{"compound": "ordered LaPd2As1.5P0.5", "space_group": "P-4m2", "system": "point defect v_{Pd}^{0} (site 3 of 3), 40 atoms/cell", "method": "OFR2", "density of states within about 0.4 eV of the Fermi level [states/eV per atom]": 0.432}
{"compound": "CsCaBr3", "space_group": "Cmcm", "method": "DFT (LDA)", "calculated band gap [eV]": 4.0}
{"compound": "AgCuAl intermetallic", "space_group": "P21/m", "system": "(100)-oriented surface, 8.2 Å thin film", "method": "EAM (force field)", "surface energy [J/m²]": 1.2}
{"compound": "gold tin antimonide (AuSn2Sb)", "space_group": "R-3m", "method": "DFT-PBEsol", "bulk modulus [GPa]": 71}
{"compound": "FePd3Pt intermetallic", "space_group": "Cm", "method": "DFT-r2SCAN", "bulk modulus [GPa]": 198}
{"compound": "scandium bismuth selenide (Sc5Bi4Se)", "space_group": "I4/mmm", "method": "HISS", "density of states within about 0.2 eV of the Fermi level [states/eV per atom]": 0.213}
{"compound": "ruthenium platinum oxide (RuPtO4)", "space_group": "P21/c", "system": "(010)-oriented surface, 9.0 Å thin film", "method": "DFT-PBEsol", "surface energy [J/m²]": 1.6}
{"compound": "MnCo5Ga2 intermetallic", "space_group": "I4/mmm", "system": "(100)-oriented surface, 4.0 Å thin film", "method": "HISS", "remark": "doubtful", "work function [eV]": 4.2}
{"compound": "Zr8Au", "space_group": "I4/mmm", "system": "(100) surface, 14.3 Å film", "method": "DFT (LDA)", "work function [eV]": 2.9}
{"compound": "strontium cerium oxide (Sr2CeO4)", "space_group": "Pbam", "system": "(010)-oriented surface, 5.1 Å thin film", "method": "DFT-r2SCAN", "electron affinity [eV]": 1.7}
{"compound": "AgIn5 intermetallic", "space_group": "I4/mcm", "system": "point defect Pb_{In} (9-fold site), on 1 of 20 sublattice sites", "method": "r2SCAN+SOC", "density of states within about 0.4 eV of the Fermi level [states/eV per atom]": 0.407}
{"compound": "IrCo5 intermetallic", "space_group": "Cm", "system": "point defect v_{Co}^{0} (site 2 of 5), 36 atoms/cell", "method": "DFT-PBEsol", "density of states within about 0.4 eV of the Fermi level [states/eV per atom]": 1.157, "spin polarisation near the Fermi level [%]": -24.32, "net spin moment of the cell [μB]": 47.98, "largest spin moment on one atom [μB]": 1.830}
{"compound": "strontium copper indium selenide (SrCuInSe3)", "space_group": "P21/m", "system": "(010)-oriented surface, 10.1 Å thin film", "method": "DFT-r2SCAN", "surface energy [J/m²]": 0.5}
{"compound": "Be1 Cd3 Hg1 S1 Te4", "space_group": "Pm", "method": "DFT-r2SCAN", "volume [Å³ per atom]": 31}
{"compound": "titanium vanadium aluminum carbide (Ti4VAl2C3)", "space_group": "R3m", "system": "point defect Va_{C}^{0} (site 2 of 3), relative to the pure elements, supercell of 40 atoms", "method": "DFT-PBEsol", "formation energy [eV]": 2.3}
{"compound": "Ca2Ir4ZnGa3 intermetallic", "space_group": "P-4m2", "system": "point defect H_{i}^{0}, 40 atoms/cell", "method": "mBEEF", "density of states within about 0.4 eV of the Fermi level [states/eV per atom]": 0.371}
{"compound": "BaPtAuBi2", "space_group": "P21/m", "method": "DFT (LDA)", "density of states within about 0.2 eV of the Fermi level [states/eV per atom]": 0.380}
{"compound": "CsFeS2O8", "space_group": "P-3", "system": "neutral O vacancy (2-fold site), 36-atom cell", "method": "r2SCAN+rVV10", "remark": "not the ground state", "calculated widest gap near the Fermi level [eV]": 1.349, "calculated gap between filled and empty levels [eV]": 1.349}
{"compound": "BaBi3", "space_group": "Pm-3m", "system": "(111) surface, 11.7 Å film", "method": "DFT-HSE06", "density of states within about 0.2 eV of the Fermi level [states/eV per atom]": 0.496}
{"compound": "platinum telluride (PtTe5)", "space_group": "P2/m", "system": "(100)-oriented surface, 5.1 Å thin film", "method": "DFT-HSE06", "calculated band gap [eV]": 0.0}
{"compound": "ZrFe6P4", "space_group": "P-6m2", "system": "neutral Fe vacancy (12-fold site), 33-atom cell, from the pure elements", "method": "DFT (LDA)", "remark": "doubtful: it includes the strain energy of another functional's geometry", "formation energy [eV]": 1.8}
{"compound": "aluminum indium gallium selenide (AlIn4GaSe6)", "space_group": "Cm", "method": "HSE06+D3", "energy of mixing from In5GaSe6 and Al5GaSe6 in the Cm structure [meV/atom]": 0.038}
{"compound": "lithium zinc silicide (Li2ZnSi)", "space_group": "F-43m", "system": "(110)-oriented surface, 6.3 Å thin film", "method": "DFT-PBEsol", "mean distance to the nearest neighbour [Å]": 2.514, "distance between the film's outermost nuclei [Å]": 6.507, "shortest distance between two atoms [Å]": 2.399}
{"compound": "NaAlP2S6", "space_group": "Fdd2", "system": "neutral Na interstitial, 40-atom cell", "method": "TM", "calculated widest gap near the Fermi level [eV]": 2.694, "calculated gap between filled and empty levels [eV]": 0.000}
{"compound": "ilmenite-type MgGeO3", "space_group": "R-3", "system": "In substituting for Mg, 1 in 8", "method": "DFT-HSE06", "calculated widest gap near the Fermi level [eV]": 4.921, "calculated gap between filled and empty levels [eV]": 0.000, "measured": "undoped MgGeO3 (Pbca): optical gap 5.68 eV (polycrystal, 295 K, diffuse reflectance)"}
{"compound": "alpha-MoB2", "space_group": "P6/mmm", "system": "point defect Lu_{Mo}, 12.5% Lu doping", "method": "DFT-PBEsol", "density of states within about 0.4 eV of the Fermi level [states/eV per atom]": 0.429}
{"compound": "RhPt2 intermetallic", "space_group": "I41/amd", "system": "(101)-oriented surface, 7.6 Å thin film", "method": "r2SCAN+SOC", "density of states within about 0.2 eV of the Fermi level [states/eV per atom]": 1.594}
{"compound": "Au5Cu2 intermetallic", "space_group": "C2/c", "method": "DFT-PBEsol", "volume [Å³ per atom]": 16}
{"compound": "Ti5Ru8Al3", "space_group": "P2/m", "system": "neutral Ru-on-Ti antisite (next to 1 Al, 8 Ru and 5 Ti), 32-atom cell", "method": "HSE03", "density of states within about 0.4 eV of the Fermi level [states/eV per atom]": 0.389}
{"compound": "Ni2AuIn intermetallic", "space_group": "P4/mmm", "system": "point defect In_{Au}^{0}, 32 atoms/cell", "method": "WC", "remark": "doubtful: the average over energy may be far from the value at the Fermi level itself, and can even change the other way", "density of states within about 0.4 eV of the Fermi level [states/eV per atom]": 0.469}
{"compound": "hexagonal Pd2Ge", "system": "point defect Ag_{Pd} (11-fold site), 16.7% Ag doping", "method": "MS-B86bl", "density of states within about 0.4 eV of the Fermi level [states/eV per atom]": 0.198}
{"compound": "RuPt4Cu2Al intermetallic", "space_group": "P4/mmm", "system": "point defect Ru_{Pt}^{0}, relative to the pure elements, supercell of 32 atoms", "method": "r2SCAN+SOC", "remark": "doubtful: it includes the strain energy of another functional's geometry", "formation energy [eV]": 0.5}